DFT results

Compound; Space group; Case; Functional; Remark; Result; experimental value
molybdomenite (lead selenite); -; -; PBE0@PBE; -; calculated lowest direct band-gap energy E_dir 4.678 eV; band gap = 3.17 eV
GeCrTe3; -; neutral missing Te atom (V_Te) in a sheet, 30-atom supercell; HSE06 hybrid DFT; doubtful; "calculated largest spacing between adjacent energy levels near the Fermi level 0.389 eV; calculated energy gap between occupied and unoccupied states 0.389 eV"; -
Ge3Sb2Se3Te3; Cm; -; PET-MAD-S 1.6 (machine-learned potential); -; ΔEf -0.1 eV/atom; -
(1 1 1)-oriented L12 MnPt3 surface; Pm-3m, no. 221; d_slab = 11.3 Å; r2SCAN meta-GGA; -; net spin moment 1.2 μB/atom; -
(10-10)-oriented TiPdGe surface; P-62m, no. 189; d_slab = 13.2 Å; r2SCAN meta-GGA; doubtful; DOS near EF (about ±0.2 eV) 0.427 states/eV per atom; -
NiS2O8; R3, no. 146; -; PBEsol+U; -; "calculated largest spacing between adjacent energy levels near the Fermi level 0.447 eV; calculated energy gap between occupied and unoccupied states 0.447 eV"; -
(11-20)-oriented Ge4Si3C surface; R3m, no. 160; d_slab = 5.6 Å; DFT-LDA; doubtful; DOS near EF (about ±0.2 eV) 0.301 states/eV per atom; -
tetragonal LaC2; I4/mmm; -; DFT-LDA; -; volume per atom 16 A^3/atom; volume = 16.95 Å³/atom (diffraction)
V2TaNbO8; Pm, no. 6; -; r²SCAN+rVV10; doubtful: it includes the strain energy of another functional's geometry; ΔEf -2.9 eV/atom; -
Cd2Zn3S4Se; Cm, no. 8; neutral missing Cd atom (V_Cd) (site 2 of 2), 30-site supercell, all Δμ = 0 relative to the elemental phases; PET-OMat-S (machine-learned potential); -; defect formation enthalpy ΔHf 3.4 eV; -
(0 1 0)-oriented Cs2O6BrCl surface; Cm, no. 8; d_slab = 9.6 Å; HSE06@PBE; -; calculated lowest direct band-gap energy E_dir 5.790 eV; -
(0 1 0)-oriented Li3Al2GaO6 surface; C2/m, no. 12; d_slab = 8.5 Å; DFT (PBEsol); -; E_vac − E_CBM 2.7 eV; -
(1 1 0)-oriented zincblende SiGe surface; F-43m, no. 216; H-terminated 9.9 Å slab; DFT (PBE); -; ionization energy 4.6 eV; -
Li2ReCl6; R-3, no. 148; free-standing 2D crystal, thickness of 2 layers; DFT-LDA; -; net spin moment 0.3 μB/atom; -
(10-10)-oriented wurtzite mercury sulfide surface; -; d_slab = 7.2 Å; r²SCAN+D4; -; E_vac − E_CBM 4.8 eV; -
(0 1 0)-oriented InGaAs2 surface; Cm, no. 8; d_slab = 4.2 Å; PET-OMat-S (machine-learned potential); -; specific surface energy 0.4 J m⁻²; -
calcium carbide (CaC2); I4/mmm, no. 139; neutral missing Ca atom (V_Ca), 48-atom supercell; B3LYP; -; "calculated largest spacing between adjacent energy levels near the Fermi level 2.516 eV; calculated energy gap between occupied and unoccupied states 0.642 eV"; -
Zr3TiN2; Amm2; neutral Zr vacancy (site 1 of 2), 24-atom cell; DFT (PBE); -; DOS near EF (about ±0.4 eV) 0.643 states/eV per atom; -
(11-20)-oriented CdHgZnSe3 surface; P3m1, no. 156; d_slab = 8.6 Å; DFT (PBE); -; ionization energy 5.6 eV; -
Sn3S2Se4; P3m1, no. 156; substitutional Sb impurity at the Se site (Sb_Se) (site 4 of 4), 1 of 16 replaced; optB88-vdW; doubtful: it includes the strain energy of another functional's geometry; substitution energy E_sub 1.2 eV; -
(0 0 1)-oriented Fe3Co2 surface; I4/mmm, no. 139; d_slab = 21.1 Å; MEAM (force field); -; specific surface energy 2.5 J m⁻²; -
tungsten mononitride (WN); P63mc, no. 186; (10-10) face, d_slab = 9.9 Å; MACE-MPA-0 (machine-learned potential); -; specific surface energy 1.8 J m⁻²; -
TaWMoN3; P3m1, no. 156; neutral missing W atom (V_W), 24-atom supercell; DFT (PBE); -; DOS near EF (about ±0.4 eV) 0.272 states/eV per atom; -
Bi2Sb2Se3Te3; -; neutral Se-on-Sb antisite (Se_Sb) (3-fold site) in a sheet, 20-atom supercell; DFT-LDA; doubtful; work function Φ 5.3 eV; -
Ir2MoWO10; Cm, no. 8; -; r2SCAN meta-GGA; doubtful: it includes the strain energy of another functional's geometry; ΔEf -1.5 eV/atom; -
CoPt; -; (110) slab, ~11 Å thick, outermost Pt replaced by Al; DFT (PBE); -; net spin moment 0.9 μB/atom; -
WMoS4; Pmmn; sheet, 1 layer; r²SCAN+rVV10; -; E_vac − E_CBM 4.2 eV; -
BeZnO2; P3m1, no. 156; substitutional Li impurity at the Be site (Li_Be), 1 of 9 replaced; PBE+D3(BJ); -; "calculated largest spacing between adjacent energy levels near the Fermi level 2.400 eV; calculated energy gap between occupied and unoccupied states 0.000 eV"; -
(1 0 0)-oriented ScPdZn surface; Cmcm, no. 63; d_slab = 4.3 Å; r2SCAN meta-GGA; -; DOS near EF (about ±0.2 eV) 0.739 states/eV per atom; -
Co3NiSi4; R3, no. 146; neutral missing Ni atom (V_Ni), 32-site supercell, all Δμ = 0 relative to the elemental phases; r2SCAN meta-GGA; -; defect formation enthalpy ΔHf 1.1 eV; -
SnPtS4; C2/m; sheet, 4 layers; DFT-LDA; doubtful; harmonic mean of the directional hole effective masses 1.305 m0; -
Fe3Si; Fm-3m; -; DFT (PBEsol); -; "lattice constant a 5.556 Å; D_calc 7.575 g/cc; average nearest-neighbor distance 2.406 Å; separation of the closest pair of atoms 2.406 Å"; a = 5.64 Å, density = 7.191 g/cm³ (single crystal, 293 K)